Computed values

Li2CaGeO4 (I-42m, #121), (100) face, t_film = 12.8 Å by DFT-PBE (remark: doubtful: it includes the strain energy of another functional's geometry) → surface energy γ 0.95 J/m^2
W2GeSi3 (Aem2), Al substituting for Si (next to 5 Si and 5 W), 5.56% Al by DFT-PBEsol → density of states within about 0.4 eV of the Fermi energy 0.172 states/eV per atom
ordered Al0.5Ga0.5N (P3m1, #156), (11-20) face, t_film = 7.9 Å by HSE06@PBE → valence band maximum below the vacuum level 6.57 eV
Zn2SSe (Cm), (010) surface, 7.8 Å film by DFT-PBEsol → valence band maximum below the vacuum level 5.86 eV
chalcopyrite CuInSe2 (I-42d), (110) surface, 4.2 Å film by PW91 → E_vac − E_CBM 4.07 eV [experimental value: CuInSe2 (chalcopyrite, I-42d): electron affinity = 4.58 eV (300 K)]
Ti (Fm-3m, #225), (110) face, t_film = 11.5 Å by DFT-PBEsol → surface energy γ 2.07 J/m^2 [experimental value: Ti (phase not stated): mean surface energy = 1.7 J/m² (high temperature, printed temperature unit doubtful)]
Bi3AsSb4Se6Te6 (Pm) by DFT-HSE06 → calculated bandgap energy 0.38 eV
Y2CdS4 (I41/amd, #141) by DFT (LDA) → calculated maximum gap around the Fermi energy 0.825 eV, calculated HOMO-LUMO gap 0.825 eV
ordered W0.5Mo0.5Se2 (P-6m2, #187) by PBE0@PBE → calculated maximum gap around the Fermi energy 1.905 eV, calculated HOMO-LUMO gap 1.905 eV [experimental value: W0.5Mo0.5Se2 (monolayer, P63/mmc): optical gap = 1.65 eV (monolayer, 12 K, photoluminescence)]
ZrSiC2 (R3m) by DFT-PBE → ΔEf 0.00 eV/atom
ordered W0.5Mo0.5Se1.5Te0.5 (P3m1, #156), Nb at the W position (NbW), 1-in-4 replacement by r2SCAN+rVV10 (remark: doubtful: the moment doesn't fit the electron count, so bands are partly filled on this k-mesh) → net spin magnetization integrated over the cell 0.625 μ_B, largest atomic spin magnetic moment 0.116 μ_B
Hf2Ta3 (C2/m, #12), (100) face, t_film = 20.7 Å by DFT (LDA) → calculated bandgap energy 0.00 eV